Calculated properties

marcasite-type OsP2 (space group Pnnm, #58) / DFT (r2SCAN) / volume per atom 14.8 Å3/atom; vs observed: volume = 14.64 Å³/atom (diffraction)
LiScNCl (space group R3m) / PET-MAD-S 1.6 (machine-learned potential) / volume per atom 14.1 Å3/atom
PbSrNb2O6 (space group I-42m, #121) / DFT (PBE) / volume per atom 13.5 Å3/atom
ordered AlIn0.5Ga0.5O3 (space group R3, #146) / SevenNet-l3i5 (machine-learned potential) / volume per atom 10.0 Å3/atom
Ga3AsSb2 (space group P3m1) / MACE-MPA-0 (machine-learned potential) / volume per atom 27.8 Å3/atom
BaSr2Nb3O9 (space group P-3m1, #164) / DFT (PBEsol) / volume per atom 13.2 Å3/atom
LaI3 (space group R-3, #148) / PET-OMat-S+D3(BJ) (machine-learned potential) / volume per atom 46.1 Å3/atom
CrBr3 (space group R-3) / DFT (LDA) / volume per atom 24.0 Å3/atom; vs observed: volume = 25.74 Å³/atom (diffraction)
Mo4MnPtNi2 (space group P4/mmm, #123) / DFT (r2SCAN) / volume per atom 13.5 Å3/atom
Sn4As3 (space group R-3m) / DFT (PBEsol) / volume per atom 24.6 Å3/atom; vs observed: volume = 24.76 Å³/atom (diffraction)
ThSe3 (space group P21/m, #11) / r2SCAN+D3(BJ) / volume per atom 29.1 Å3/atom
ScInGa2Al4P8 (space group Pm, #6) / DFT (r2SCAN) / volume per atom 21.7 Å3/atom
Si5Ge11 (space group Pm) / DFT (r2SCAN) / volume per atom 21.8 Å3/atom
hexagonal close-packed Pt / MEAM (force field) / volume per atom 15.0 Å3/atom; vs observed: Pt (Fm-3m): volume = 15.08 Å³/atom (diffraction)
NbP2 (space group C2/m) / DFT (PBEsol) / volume per atom 15.6 Å3/atom
RhCo4 (space group Immm, #71) / MACE-MPA-0 (machine-learned potential) / volume per atom 11.8 Å3/atom
YScO3 (space group R3c, #161) / DFT (PBE) (remark: doubtful) / volume per atom 13.1 Å3/atom
Si4GeC3 (space group P3m1, #156) / DFT (PBE) / volume per atom 13.6 Å3/atom
Ba2ZnMoO6 (space group Fm-3m) / PET-OMat-S (machine-learned potential) / volume per atom 13.8 Å3/atom
TiCo2Mn (space group Fm-3m, #225) / DFT (LDA) / volume per atom 11.4 Å3/atom
ordered Cd0.2Zn0.8Te0.5S0.1Se0.4 (space group Pm, #6) / DFT (LDA) / volume per atom 25.1 Å3/atom
ScGaO3 (space group R3c, #161) / MACE-MPA-0+D3(BJ) (machine-learned potential) / volume per atom 10.7 Å3/atom
RhCo (space group R-3m, #166) / CHGNet 0.3.0 (machine-learned potential) / volume per atom 12.7 Å3/atom
Cd3F2Br4 (space group I4/mmm, #139) / PBEsol+D3(BJ) / volume per atom 28.8 Å3/atom
Ga4AlP4N (space group Cm) / DFT (PBEsol) / volume per atom 18.1 Å3/atom
KGdO2 (space group R-3m, #166) / PET-OMat-S (machine-learned potential) / volume per atom 17.0 Å3/atom
BiSbSeTe2 (space group P2/m, #10) / r2SCAN+D3(BJ) / volume per atom 31.9 Å3/atom
Zn2CdHg3Te6 (space group Cm, #8) / Stillinger-Weber (force field) / volume per atom 31.9 Å3/atom
L12 NiAu3 (space group Pm-3m, #221) / DFT (PBEsol) / volume per atom 15.4 Å3/atom
SnGeSi (space group P3m1, #156) / DFT (r2SCAN) / volume per atom 25.7 Å3/atom
BaCuGaP2 (space group I-4m2) / PET-OMAD-S (machine-learned potential) / volume per atom 19.8 Å3/atom
Li2Au5 (space group C2/m, #12) / DFT (PBE) / volume per atom 16.8 Å3/atom